Calculated properties

* monoclinic HfO8Ti2Zr (Pm), uniaxial strain ∥ [010]: +0.75%: HSE06+D3(BJ) calculated minimum vertical band gap 4.653 eV
* ordered VS1.5Se0.5, sheet: DFT (LDA) average DOS within approximately ±0.2 eV of the Fermi level 0.784 states/eV per atom, largest single-site spin moment (m_max) 0.000 μB
* tetragonal La2Mn2O3Se2 (I4/mmm): DFT (LDA) total magnetic moment per atom 0.00 Bohr magnetons per atom
* NaBiS2 (Cccm): MACE-MPA-0 (machine-learned potential) G_VRH 26.12 GPa, VRH Young's modulus 64.88 GPa, max. Γ phonon freq. (computed cell) 266.2 cm⁻¹, ΔE vs. I41/amd order -9.013 meV atom⁻¹
* rock-salt scandium antimonide: DFT-PBE cell volume per atom 25.4 Å³ per atom; vs measured: volume = 25.14 Å³/atom (diffraction)
* orthorhombic FeNiPdPt (Pmm2): DFT-PBE average DOS within approximately ±0.4 eV of the Fermi level 0.926 states/eV per atom, spin polarization near the Fermi level -53.45 %, largest single-site spin moment (m_max) 3.228 μB
* Pt (Fm-3m): WC bulk modulus B0 277 GPa; vs measured: bulk modulus = 278 GPa
* hexagonal Br2ITl3 (P-6m2), +1% axial strain along [0001] at fixed cross-section: HSE06@PBE calculated minimum vertical band gap 2.250 eV
* WMoTe4, sheet, +0.8% biaxial strain in its plane: DFT (r2SCAN) reciprocal of the direction-averaged inverse hole effective mass 0.476 m_e, E_strain 1.427 meV atom⁻¹, mean in-plane 2D stress (positive = tensile) 0.848 N/m
* cubic AlCoMo2 (F-43m), constrained to the Cr2CoAl lattice: DFT-PBE average nearest-neighbor distance 2.481 Å, average of the 8 shortest interatomic distances from the Mo site 2.481 Å
* hexagonal silver chloride (P6_3mc): DFT-PBE lowest zone-center optical phonon frequency (negative if imaginary) 20.64 cm⁻¹
* Hg2STe (P3m1): PET-OMat-S (machine-learned potential) (remark: without LO-TO splitting) ω_max(Γ) 218 cm⁻¹